DFT results

Q: What does DFT-PBEsol give for TiWBa2O6 (Fm-3m)?
A: The V/N is 12.8 Å³ per atom.

Task: estimate the GFN1-xTB (tight binding) result for AlGaIn2N4 (Amm2) (uniaxially strained by -0.5% along [100]).
Answer: V/N 14.7 Å³ per atom

Task: estimate the DFT (LDA) result for CoGaGe (P4/nmm) (remark: doubtful).
Answer: V/N 13.6 Å³ per atom

Task: estimate the DFT-HSE06 result for ordered Mg0.5Zn0.5Se (Pmn21).
Answer: V/N 24.7 Å³ per atom

Task: estimate the DFT-PBEsol result for anti-K2NiF4-type Bi2Ca4O ((100) biaxial strain, ε = +1.5%).
Answer: V/N 26.4 Å³ per atom

Q: What does DFT-r2SCAN give for ordered Hf0.5Ti2.5Sn2 (P4/m)?
A: The V/N is 19.8 Å³ per atom.

Task: estimate the DFT-r2SCAN result for zinc oxide (ZnO) (R3m).
Answer: V/N 11.9 Å³ per atom
As measured, ZnO (P63mc) has a volume of 11.90 Å³/atom (298 K, diffraction).

Task: estimate the DFT-HSE06 result for PtCu5Al4 (P3m1) (-2.4% biaxial strain in the (0001) plane).
Answer: V/N 13.5 Å³ per atom

Q: What does WC give for Cu2Nb (Immm)?
A: The V/N is 13.5 Å³ per atom.

Task: estimate the PET-OMAD-S (machine-learned potential) result for SnGa2MgN4 (Amm2).
Answer: V/N 12.7 Å³ per atom

Task: estimate the SOGGA result for ordered Cd0.4Hg0.6S (R3m).
Answer: V/N 24.9 Å³ per atom

Task: estimate the rVV10 result for carbon diselenide (CSe2) (R-3c).
Answer: V/N 28.3 Å³ per atom